Task: estimate the PBE+D3(BJ) result for rhombohedral InGaS2 [R3m].
Answer: cell volume per atom 24 Å³/atom

Q: What does optB88-vdW give for CdHgSn2S4 [P3m1]?
A: The cell volume per atom is 28 Å³/atom.

Task: estimate the PBEsol result for monoclinic NiAl7 [C2/m] (biaxially strained by -2.25% in the (001) plane).
Answer: cell volume per atom 15 Å³/atom

Q: What does rVV10 give for hexagonal PbCl2 [P6_3mc]?
A: The cell volume per atom is 29 Å³/atom.
Experimentally, PbCl2 (Pnma) has a volume of 25.91 Å³/atom (diffraction).